Simulation summary

crystal, symmetry, case, method, remark, computed band gap [eV], measured
Pt-Al compound Pt3Al5, No. 65, -, HSE, -, 0.0, -
Sc-Ir-Pb compound Sc2Ir3Pb2, No. 160, -, HSE, -, 0.0, -
C6H9N3S2, No. 4, (001) in-plane biaxial strain of +3%, LDA, -, 1.8, -
Nb-Au compound NbAu5, No. 65, (001) in-plane biaxial strain of +1%, GGA-PBEsol, -, 0.0, -
indium monotelluride, No. 12, -, rev-vdW-DF2, -, 0.5, "InTe (tetragonal TlSe-type, I4/mcm): band gap = 0.4 eV (77 K, scanning tunnelling spectroscopy)"
In4AlPAs4, Cm, "+2% biaxial strain in the (001) plane, other dimensions held", HSE, -, 0.7, -
La-Co-Zn compound LaCoZn3, No. 221, under 10 GPa, optB88-vdW+SOC, -, 0.0, -
nickel germanate, No. 227, +1.5% uniaxial strain parallel to [110], HSE, -, 3.8, -
MgMn4S3Se2, No. 160, -, PBEsol+DMFT, not the ground state, 2.4, -
ordered Mg0.5Cd0.5Se, No. 166, -, HSE06@PBE, -, 1.4, -
Pt-Cu-Al compound Pt2Cu3Al5, No. 123, +2.4% uniaxial strain parallel to [110], GGA-PBEsol, -, 0.0, -
CH3GeNO, No. 62, -, r2SCANh+SOC, -, 6.3, -
Ge2Si7C, No. 44, +4.5% shear deformation between [010] and [100], r²SCAN, doubtful: the gap is so narrow that the bands may be crossed or inverted, 0.0, -
Ag5PO4F2, No. 38, +3% uniaxial strain parallel to [100], HSE, -, 1.6, -
Ti2Nb2CN, No. 156, -, HSE, -, 0.0, -
CuMnO2, P-1, +2% uniaxial strain along [100], HSE, -, 2.0, -